Computed values

Q: What does r²SCAN give for the Al₂SeS (100) surface [Pmn2₁] (slab thickness = 9.4 Å)?
A: The calculated smallest direct gap is 1.523 eV.

Task: estimate the TPSS result for Ta substituting for Nb in TiNbGe4 [F222] (16.7% Ta).
Answer: D(E) averaged from about 0.4 eV below to about 0.4 eV above EF 0.354 states/eV per atom

Task: estimate the PBEsol+D3(BJ) result for the theta-Al₂Cu (100) surface [I4/mcm] (slab thickness = 12.1 Å) (remark: doubtful).
Answer: D(E) averaged from about 0.2 eV below to about 0.2 eV above EF 0.365 states/eV per atom

Q: What does HSE06 give for As substituting for Te in Pb2STe [R-3m] (14.3% As)?
A: The calculated largest spacing between adjacent energy levels near the Fermi level is 0.700 eV, the calculated HOMO-LUMO gap is 0.000 eV and the maximum spin magnetic moment on a single atom is 0.066 Bohr magnetons.

Q: What does PBE0 give for Sc₃In₂N₅ [R3̄m]?
A: The calculated largest spacing between adjacent energy levels near the Fermi level is 3.068 eV and the calculated HOMO-LUMO gap is 3.068 eV.

Task: estimate the GGA-PBEsol result for a neutral N vacancy in rock-salt CrN [Fm-3m] (32-atom cell) (remark: not the ground state; doubtful: the cells may be in different spin or electronic states, so their differences needn't come from the stated change).
Answer: D(E) averaged from about 0.4 eV below to about 0.4 eV above EF 0.571 states/eV per atom, spin polarization ratio near the Fermi energy 18.87 %, net μ_spin per cell 13.34 Bohr magnetons and maximum spin magnetic moment on a single atom 2.405 Bohr magnetons

Q: What does GGA-PBE give for the point defect Sb_S (next to 3 Sn) in MoSn₃S₈ [R3̄m] (1 out of 16)?
A: The substitution energy is -0.36 eV.

Task: estimate the LDA+SOC result for a two-dimensional (2D) nanosheet of ZrTe₂ [P3̄m1] (1 layer thick).
Answer: workfunction 5.12 eV

Q: What does GGA-PBE give for a sheet of AsPTe3?
A: The a-axis length is 3.958 Å, the unit cell dimension b is 9.978 Å and the height difference Δz between the highest and lowest atoms is 5.989 Å.

Task: estimate the PBE+D3(BJ) result for lautite (CuAsS).
Answer: D(E) averaged from about 0.4 eV below to about 0.4 eV above EF 0.095 states/eV per atom

Task: estimate the LDA result for the L12 PtFe₃ (111) surface (slab thickness = 6.5 Å).
Answer: D(E) averaged from about 0.2 eV below to about 0.2 eV above EF 1.410 states/eV per atom, spin polarization ratio near the Fermi energy -61.67 % and maximum spin magnetic moment on a single atom 2.790 Bohr magnetons

Task: estimate the r²SCAN result for Sc9B3In2Sn [P-3m1] (remark: doubtful).
Answer: D(E) averaged from about 0.4 eV below to about 0.4 eV above EF 0.535 states/eV per atom

Task: estimate the PET-MAD-S 1.6+D3(BJ) (machine-learned potential) result for the point defect V_Se× in PbZnSeTe [R3m] (28-atom simulation cell, with respect to the elemental phases).
Answer: formation energy E_f 1.96 eV

As measured, bulk YN (Fm-3m) has a smallest direct gap of 1.45 eV (powder, optical absorption edge).
Q: What does WC give for the rock-salt YN (001) surface (slab thickness = 14.7 Å)?
A: The calculated smallest direct gap is 0.147 eV.

Q: What does GGA-PBEsol give for the (110) surface of tetragonal GeS2 [I-42d] (5.9 Å film)?
A: The mean NN distance is 2.141 Å, the geometric slab thickness excluding atomic radii is 5.998 Å and the minimum atomic pair distance r_min is 2.037 Å.

Task: estimate the TPSS result for InGaAl2Sb4 [I-42m].
Answer: atomic volume 31.1 Å³/atom

Q: What does LDA give for Pd₃Zn [P6₃/mmc]?
A: The ΔHf is -0.30 eV per atom.

Q: What does GGA-PBE give for PbHg₂Sn₂S₅ [I4/mmm] (remark: doubtful: the cell's symmetry or starting geometry may have kept it from a lower structure)?
A: The atomic volume is 24.1 Å³/atom.

Task: estimate the HSE06@PBE result for the point defect P_As× in Al₂PAs [P4̄m2] (periodic cell with 32 atoms).
Answer: calculated largest spacing between adjacent energy levels near the Fermi level 1.975 eV and calculated HOMO-LUMO gap 1.975 eV

Task: estimate the PBE+D3(BJ) result for a sheet of TaPbPCl [P3m1] (1 layer).
Answer: mean NN distance 2.541 Å, height difference Δz between the highest and lowest atoms 5.935 Å and a-axis length 3.316 Å

Q: What does GGA-PBE give for S substituting for N in Ca2InN [P21/m] (1 in 8)?
A: The substitution energy is -2.20 eV.

Q: What does GGA-PBEsol give for NbSb3O10 [Cm]?
A: The electron effective mass is 0.47 m_0.

Q: What does GGA-PBEsol give for the (110) surface of MnFe2Si [Fm-3m] (5.8 Å film) (remark: doubtful)?
A: The net magnetization is 0.41 μB/atom.

Q: What does PET-MAD-S 1.6 (machine-learned potential) give for SrCa₃Mg₈ [P3m1]?
A: The GH is 18.39 GPa, the E_VRH is 45.12 GPa, the highest Gamma-point phonon wavenumber of the calculated cell is 264.7 cm-1, the excess enthalpy over a mechanical mixture of P63/mmc SrMg₂ and P63/mmc CaMg₂ is 1.799 meV atom⁻¹, the νH is 0.227 and the speed of sound (longitudinal, polycrystalline) is 5.253 km/s.